Computed values

| compound | space group | case | functional | remark | result | experimental value |
|---|---|---|---|---|---|---|
| alpha-SnSe | Pnma | - | rev-vdW-DF2 | - | volume per atom 27.3 Å^3/atom | SnSe (Fm-3m): volume 27.27 Å³/atom (diffraction) |
| MoPdTi$_{2}$ | Fm$\bar{3}$m | v$_{Ti}^{0}$, 32-site supercell, all Δμ = 0 relative to the elemental phases | HSE06 | doubtful: it includes the strain energy of another functional's geometry | energy of formation 3.92 eV | - |
| HfS$_{2}$Se$_{2}$Ta | Cm | - | rev-vdW-DF2 | - | DOS within ~0.4 eV of E$_{F}$ 0.341 states/eV per atom | - |
| CuIr$_{4}$RuW$_{2}$ | P3m1 | (11$\bar{2}$0)-oriented surface, 6.8 Å thin film | HSE06 | - | computed VBM–CBM gap 0.00 eV | - |
| CsRbLa2O4 | P-6m2 | (11-20) surface, 5.6 Å film | HSE06 | - | ionisation energy 3.05 eV | - |
| InAl3Sb4 | I-42m | neutral Al vacancy (site 1 of 2), 32-atom cell, from the pure elements | PET-MAD-S 1.6+D3(BJ) (machine-learned potential) | - | energy of formation 2.71 eV | - |
| GeLaPRu$_{2}$ | I4mm | (100)-oriented surface, 8.3 Å thin film | r2SCAN+SOC | - | DOS within ~0.2 eV of E$_{F}$ 0.515 states/eV per atom | - |
| AgCu$_{9}$ | P4/mmm | (110)-oriented surface, 7.3 Å thin film | HSE06 | - | computed VBM–CBM gap 0.00 eV | - |
| AsAu$_{3}$Mg$_{4}$ | R$\bar{3}$m | - | PBEsol | - | a 4.631 Å; c-axis length 22.95 Å; ρ 8.918 g cm⁻³; average nearest-neighbor distance 2.800 Å; smallest interatomic separation 2.763 Å | - |
| Fe$_{5}$Si | P4/mmm | (101)-oriented surface, 10.6 Å thin film | PBEsol | - | DOS within ~0.2 eV of E$_{F}$ 0.864 states/eV per atom; spin polarization around the Fermi energy 7.14 %; maximum local spin moment 2.850 Bohr magnetons | - |
| CuIrZn$_{6}$ | Pmm2 | Hg$_{Zn}$ (site 1 of 4), 1/24 substitution | r2SCAN | - | DOS within ~0.4 eV of E$_{F}$ 0.282 states/eV per atom | - |
| CuPt$_{7}$ | Fm$\bar{3}$m | Sb$_{Pt}$ (next to 2 Cu and 10 Pt), 1/28 substitution | r2SCAN+SOC | - | DOS within ~0.4 eV of E$_{F}$ 0.961 states/eV per atom | - |